- monoclinic SbBN₂ (space group #11): HSE06+D3(BJ) (remark: doubtful: it includes the strain energy of another functional's geometry) formation energy 0.50 eV atom⁻¹
- monoclinic WIr₂ (space group #12): r²SCAN cell volume per atom 14.7 Å3/atom
- orthorhombic Sn₂Pb₂SeTe₃ (space group #65), at 1 GPa: PBEsol cell volume per atom 30.5 Å3/atom
- CsKH2I4 (space group I422): WC (remark: doubtful: it includes the strain energy of another functional's geometry) formation energy -0.91 eV atom⁻¹
- tetragonal MnNi₆Sn (space group #123): SevenNet-l3i5 (machine-learned potential) (remark: without LO-TO splitting) top zone-centre optical mode 272 cm^-1
- rhombohedral SnPbAs₂ (space group #160): r2SCAN+rVV10 incompressibility 61 GPa
- trigonal KAlBiH (space group #156): PBEsol mh* (harmonic average over directions) 0.113 mₑ, arithmetic mean of the Voigt and Reuss shear moduli 15.42 GPa, E_Hill 38.06 GPa, elastic constant C11 66.11 GPa, elastic constant C12 21.08 GPa
- trigonal Hg₅ZnSe₅Te (space group #143), +3% biaxial strain in the (0001) plane, other dimensions held: r2SCAN50 calculated min. direct gap 2.287 eV
- triclinic Ni₈PdAuSn₂ (space group #2): r²SCAN lattice constant a 4.512 Å, b lattice parameter 5.985 Å, unit-cell edge length c 6.518 Å, calculated density 10.85 g/cc, ⟨dNN⟩ 2.563 Å, shortest bond length from Au to its first coordination sphere 2.588 Å
- orthorhombic cadmium orthosilicate (Cd₂SiO₄) (space group #55): r²SCAN incompressibility 190 GPa; vs experiment: Cd2SiO4 (Fddd): bulk modulus 119.2 GPa (single crystal, 298 K, single-crystal X-ray diffraction in a diamond-anvil cell to 9.51 GPa)
- rhombohedral CaTcF₆ (space group #148): PBEsol calculated band gap 0.00 eV
- rhombohedral AsIn₂AlO₆ (space group #146): PBEsol cell volume per atom 11.7 Å3/atom